According to vdW-DF3-opt2, SnRb$_2$Br$_5$Cl in Cm has a volume of 32 Å³/atom.
According to DFT (r2SCAN), YGd$_2$H$_4$ in P-3m1 has a formation energy of -0.6 eV/atom.
According to PET-OMATPES, in a cluster expansion on structures that the potential relaxed and DFT didn't, ilmenite-type MnNiO$_3$ in R-3 (pair: Mn Ni) (remark: not scaled to DFT) has an ordering energy by a learned potential's cluster expansion, scaled to DFT of 62 meV per atom.
According to r2SCAN+rVV10, Co$_3$Mn$_2$O$_{10}$H$_4$ in Cm has a formation energy of -1.5 eV/atom.
According to DFT-PBE, PtIr$_3$Er$_2$Si$_4$ in P-4m2 has a volume of 17 Å³/atom.
According to DFT-PBE, K3LiSiS4 in C2 has a formation energy of -1.2 eV/atom.
At the r2SCAN+rVV10 level, RbSb in P21/c shows an energy given off on taking up O2 of 5.67 eV per molecule and a mass that the first step takes up as O2 of 6.4 %.
At the hybrid DFT (HSE06) level, HfCs$_2$O$_3$ in Cmcm shows a formation energy of -2.5 eV/atom.
According to r2SCAN+U, CoCrO4 in I-4 has a volume of 20 Å³/atom. In experiments on CoCrO4 (Cmcm), the volume is 11.92 Å³/atom (diffraction).
At the DFT (r2SCAN) level, cesium cyanate in Ima2 shows a formation energy of -1.1 eV/atom.
At the DFT (r2SCAN) level, BeW$_2$B$_2$ in Cmmm shows a calculated band gap of 0.0 eV.
At the r2SCAN+D4 level, GeSbH4Cl3 in R3m shows a net magnetic moment of 0.0 μB/atom.
At the DFT-PBE level, HoLiS$_2$ in R-3m shows a bulk modulus of 49 GPa.
At the DFT (r2SCAN) level, CrYN$_2$ in R-3m shows a volume of 11 Å³/atom.
At the r2SCAN+U level, Fe$_4$F$_{13}$ in C2/m shows a lead of parallel spins over the best other order of -103 meV per magnetic atom.
At the DFT (r2SCAN) level, NiLaCaO$_4$ in P4/mmm (remark: the magnetic order is undecided) shows a net magnetic moment of 0.1 μB/atom.
At the DFT (r2SCAN) level, RuMg$_2$H$_4$ in Cmcm shows a calculated band gap of 1.1 eV.
According to DFT-PBE, Co$_4$MnSc in F-43m has a net magnetic moment of 1.5 μB/atom.
According to DFT (r2SCAN), AlRhCoTa in F-43m has a formation energy of -0.6 eV/atom.
At the r2SCAN+D4 level, CH$_3$PCl$_3$ in P1 shows a density of 1.68 g/cm³.
According to DD-r2SCANH, LiBeCO$_3$F in R3 has an excess of the least direct gap over the band gap by DD-r2SCANH of 0.33 eV.
According to G0W0 from HSE06, beta-BaZn2As2 in I4/mmm (start: HSE06) has a least direct gap by G0W0 from HSE06 of 1.04 eV and an excess of the least direct gap over the band gap by G0W0 from HSE06 of 0.44 eV.
According to DFT (r2SCAN), Cu$_2$BaP$_2$ in I4/mmm has a formation energy of -0.6 eV/atom.
According to DFT (r2SCAN), In$_2$ZnLiP$_3$ in I-4m2 has a binding energy of the lowest exciton with the ions' screening of 0.0051 eV, a radius of the lowest exciton with the ions' screening of 100.6 Å, a share by which the ions weaken the lowest exciton's binding of 49 % and a phonon energy under which nine tenths of the ions' screening lies of 51 meV.